{"formula": "Ir3Si2", "sg": "P-3m1, trigonal", "xc": "DFT (LDA)", "ΔEf [eV/atom]": -0.64}
{"formula": "RbLi2F3", "sg": "I4/mmm, tetragonal", "xc": "hybrid DFT (HSE06)", "ΔEf [eV/atom]": -2.93}
{"formula": "CsH2I", "sg": "Pmmn, orthorhombic", "xc": "DFT (r2SCAN)", "ΔEf [eV/atom]": -0.93}
{"formula": "AuZrPO5", "sg": "C2/c, monoclinic", "xc": "DFT (LDA)", "remark": "doubtful: it includes the strain energy of another functional's geometry", "ΔEf [eV/atom]": -2.46}
{"formula": "TaNb2Mo2Rh", "sg": "I4mm, tetragonal", "xc": "BEEF-vdW", "ΔEf [eV/atom]": -0.24}
{"formula": "LiPbF3", "sg": "R3m, rhombohedral", "xc": "MS2", "remark": "doubtful: it includes the strain energy of another functional's geometry", "ΔEf [eV/atom]": -2.44}
{"formula": "AcCuSO6", "sg": "P312, trigonal", "xc": "DFT (r2SCAN)", "ΔEf [eV/atom]": -1.68}
{"formula": "Ba2RuH6", "sg": "Fm-3m, cubic", "xc": "MS-B86bl", "ΔEf [eV/atom]": -0.54}
{"formula": "Sc2GeTe4", "sg": "R-3m, rhombohedral", "xc": "HSE06+D3(BJ)", "ΔEf [eV/atom]": -0.36}
{"formula": "layered antiperovskite Li7O2Br3", "xc": "r²SCAN+D4", "ΔEf [eV/atom]": -1.93}
{"formula": "Cd2ZnS3", "sg": "P6_3mc, hexagonal", "xc": "DFT (LDA)", "remark": "doubtful: it includes the strain energy of another functional's geometry", "ΔEf [eV/atom]": -0.71}
{"formula": "Sr2GaNbO6", "sg": "I4/m, tetragonal", "xc": "hybrid DFT (HSE06)", "remark": "doubtful: it includes the strain energy of another functional's geometry", "ΔEf [eV/atom]": -2.84}
{"formula": "SrMg4Sc", "sg": "F-43m, cubic", "xc": "r²SCAN+D3(BJ)", "ΔEf [eV/atom]": 0.00}
{"formula": "K2YRuO6", "sg": "Fm-3m", "xc": "r²SCAN+rVV10", "remark": "doubtful: it includes the strain energy of another functional's geometry", "ΔEf [eV/atom]": -2.04}
{"formula": "NaCaLaH6", "sg": "P3, trigonal", "xc": "hybrid DFT (HSE06)", "ΔEf [eV/atom]": -0.55}
{"formula": "HfNbCr4", "sg": "F-43m, cubic", "xc": "DFT (LDA)", "ΔEf [eV/atom]": -0.09}
{"formula": "cubic BaMoO3", "experiment": "formation enthalpy -1227 kJ/mol (give or take 0.031, at 298 K, by bomb calorimetry and emf)", "xc": "RPA@r²SCAN", "ΔEf [eV/atom]": -2.57}
{"formula": "PtIr2Cu3", "sg": "P-6m2, hexagonal", "xc": "hybrid DFT (HSE06)", "ΔEf [eV/atom]": 0.03}
{"formula": "InSb2", "sg": "P-3m1", "xc": "PET-MAD-S 1.6 (machine-learned potential)", "ΔEf [eV/atom]": 0.02}
{"formula": "TiV2SiC4", "sg": "Pmm2, orthorhombic", "xc": "PET-MAD-S 1.6 (machine-learned potential)", "ΔEf [eV/atom]": -0.12}
{"formula": "Mg2AsH", "sg": "R-3m, rhombohedral", "xc": "RPA@r²SCAN", "ΔEf [eV/atom]": -0.27}
{"formula": "CaZnIn", "sg": "C2/m", "xc": "DFT (r2SCAN)", "ΔEf [eV/atom]": -0.46}
{"formula": "Ir6Zn3Zr2Al", "sg": "Immm", "xc": "DFT (r2SCAN)", "ΔEf [eV/atom]": -0.72}
{"formula": "TeSe2", "sg": "C2, monoclinic", "xc": "r²SCAN+D3(BJ)", "ΔEf [eV/atom]": -0.01}